First-principles data

Task: estimate the r2SCAN+D3(BJ) result for In5Ge (P2/m).
Answer: V/N 24.6 Å^3/atom

Task: estimate the r²SCAN result for LaPt₂Sn (R3̄m, No. 166).
Answer: density ρ 11.83 g/cm3, mean nearest-neighbor separation 2.830 Å, lattice parameter a 4.567 Å, lattice constant c 15.10 Å and average nearest-neighbor distance at the 6-coordinate Sn site 2.717 Å

Task: estimate the DFT-LDA result for cadmium diarsenide (I4₁22, No. 98).
Answer: V/N 23.7 Å^3/atom

Q: What does MS1 give for LiTlS (P3m1) (+1.12% shear strain between [0001] and [1-100])?
A: The calculated band gap is 1.51 eV.

Q: What does DFT-LDA give for SrFe₂P₂ (I4/mmm, No. 139)?
A: The DOS within ~0.4 eV of E_F is 0.540 states/eV per atom.

Task: estimate the HSE result for NiInCu₂ (I4̄m2, No. 119).
Answer: V/N 13.6 Å^3/atom

Q: What does r²SCAN give for Ba2CaO3 (C2/c)?
A: The average nearest-neighbor distance at the 4-coordinate Ca site is 2.217 Å.

Q: What does r²SCAN give for MgYRh₄ (F4̄3m, No. 216)?
A: The V/N is 16.7 Å^3/atom.

Q: What does r2SCAN+D3(BJ) give for B₈As₇P (P3m1, No. 156) (remark: doubtful: it includes the strain energy of another functional's geometry)?
A: The excess enthalpy over a mechanical mixture of P63mc BP and P63mc BAs is 5.080 meV per atom.

Q: What does GGA-PBEsol give for SrCa2O3 (P-3m1) (at 4 GPa) (remark: without LO-TO splitting)?
A: The highest-frequency Γ mode without LO–TO splitting is 511 cm⁻¹.

Q: What does r²SCAN give for Mg₂HfZrPt₄ (P4/mmm, No. 123)?
A: The formation energy is -1.05 eV/atom.

Q: What does HSE give for delafossite ScCuO₂ (R3̄m, No. 166)?
A: The calculated E_g (direct) is 3.797 eV.
In the lab, it shows an optical gap of 3.88 eV (3-layer polytype, powder, UV-vis absorption spectra).

Q: What does r²SCAN give for sulfur(IV) oxide (Ama2, No. 40) (remark: doubtful: it relaxed to a cell whose proportions differ from the given one's by over 8%)?
A: The V/N is 13.7 Å^3/atom.
Experimentally, SO2 (Aea2) has a volume of 18.45 Å³/atom (143 K, diffraction).

Q: What does GGA-PBEsol give for Ga₅PAs₄ (I4̄, No. 82)?
A: The formation energy is -0.33 eV/atom.

Q: What does MACE-MPA-0 (machine-learned potential) give for NaBiHf2O6 (R3)?
A: The formation energy is -2.85 eV/atom.

Task: estimate the SG4 result for Al2GeS (I-42d).
Answer: ε_s 14.1

Q: What does r²SCAN give for Nb₃VSn₂ (Amm2, No. 38)?
A: The formation energy is -0.14 eV/atom.

Q: What does SevenNet-l3i5 (machine-learned potential) give for Cs₃TeO₃F₃ (R3, No. 146) (remark: without LO-TO splitting)?
A: The highest-frequency Γ mode without LO–TO splitting is 734 cm⁻¹.

Q: What does r2SCAN+D3(BJ)+SOC give for Zn₃WN₄ (I4̄2m, No. 121)?
A: The electron band mass is 0.67 m_e.

Q: What does r²SCAN give for MgPd₃Ag₂ (P3̄m1, No. 164)?
A: The lowest optical-branch frequency at the BZ center (negative for an imaginary mode) is 86.55 cm⁻¹.

Q: What does PET-OMat-S (machine-learned potential) give for IrAgCuAl (F-43m)?
A: The compression modulus is 163 GPa.

Task: estimate the r²SCAN result for AuCoS₂ (R3̄m, No. 166).
Answer: formation energy -0.47 eV/atom

Task: estimate the r²SCAN result for In2AlGaS4 (Cm) (+1% biaxial strain in the (010) plane, other dimensions held).
Answer: E_strained − E_unstrained 1.196 meV per atom and half-trace of the in-plane stress tensor (compression negative) 0.780 GPa

Q: What does HISS give for Ca2RhNiZn (Imm2) (at 6 GPa)?
A: The DOS within ~0.2 eV of E_F is 0.285 states/eV per atom.